First-principles data

[a learned potential, at 300 K with vibrations, on a structure that the potential relaxed and DFT didn't] monoclinic Ba2ZnO3 [C2/c]: vibrationally corrected equilibrium volume at 300 K (machine learning interatomic potential) = 17.40 Å³ per atom [experimental value: volume 17.36 Å³/atom (diffraction)]
[a learned potential, at 300 K with vibrations, on a structure that the potential relaxed and DFT didn't] double perovskite LiBa2ReO6: vibrationally corrected equilibrium volume at 300 K (machine learning interatomic potential) = 13.36 Å³ per atom
[a learned potential, at 300 K with vibrations, on a structure that the potential relaxed and DFT didn't] rhombohedral Ba2La2ZnW2O12 [R-3]: vibrationally corrected equilibrium volume at 300 K (machine learning interatomic potential) = 13.45 Å³ per atom
[a learned potential, at 300 K with vibrations, on a structure that the potential relaxed and DFT didn't] Ag2ZrTeO6 [R-3]: vibrationally corrected equilibrium volume at 300 K (machine learning interatomic potential) = 12.17 Å³ per atom
[a learned potential, at 300 K with vibrations, on a structure that the potential relaxed and DFT didn't] rhombohedral InAl(BO3)2 [R-3]: vibrationally corrected equilibrium volume at 300 K (machine learning interatomic potential) = 9.07 Å³ per atom
[a learned potential, at 300 K with vibrations, on a structure that the potential relaxed and DFT didn't] monoclinic NdVO3 [P21/m]: vibrationally corrected equilibrium volume at 300 K (machine learning interatomic potential) = 11.73 Å³ per atom [experimental value: NdVO3 (Pm-3m): volume 11.77 Å³/atom (diffraction)]
[a learned potential, at 300 K with vibrations, on a structure that the potential relaxed and DFT didn't] orthorhombic MgZr2O5 [Cmcm]: vibrationally corrected equilibrium volume at 300 K (machine learning interatomic potential) = 13.46 Å³ per atom
[a learned potential, at 300 K with vibrations, on a structure that the potential relaxed and DFT didn't] rhombohedral YHfZr2N4 [R3m]: vibrationally corrected equilibrium volume at 300 K (machine learning interatomic potential) = 12.40 Å³ per atom
[a learned potential, at 300 K with vibrations, on a structure that the potential relaxed and DFT didn't] orthorhombic ZnTi4N3 [Cmcm]: vibrationally corrected equilibrium volume at 300 K (machine learning interatomic potential) = 11.13 Å³ per atom
[a learned potential, at 300 K with vibrations, on a structure that the potential relaxed and DFT didn't] monoclinic Ga2Si2O7 [C2/c]: vibrationally corrected equilibrium volume at 300 K (machine learning interatomic potential) = 10.95 Å³ per atom
[a learned potential, at 300 K with vibrations, on a structure that the potential relaxed and DFT didn't] LaSc3TiS8 [R-3m]: vibrationally corrected equilibrium volume at 300 K (machine learning interatomic potential) = 23.10 Å³ per atom
[a learned potential, at 300 K with vibrations, on a structure that the potential relaxed and DFT didn't] hexagonal GaHf3N2 [P63/mmc]: vibrationally corrected equilibrium volume at 300 K (machine learning interatomic potential) = 14.19 Å³ per atom
[a learned potential, at 300 K with vibrations, on a structure that the potential relaxed and DFT didn't] Th3P4-type Nd3Te4: vibrationally corrected equilibrium volume at 300 K (machine learning interatomic potential) = 30.01 Å³ per atom [experimental value: volume 29.95 Å³/atom (diffraction)]
[a learned potential, at 300 K with vibrations, on a structure that the potential relaxed and DFT didn't] Dy2RhGa3 [Cm]: vibrationally corrected equilibrium volume at 300 K (machine learning interatomic potential) = 19.62 Å³ per atom
[a learned potential, at 300 K with vibrations, on a structure that the potential relaxed and DFT didn't] La3Te4 [I-43d]: vibrationally corrected equilibrium volume at 300 K (machine learning interatomic potential) = 31.83 Å³ per atom [experimental value: volume 31.79 Å³/atom (diffraction)]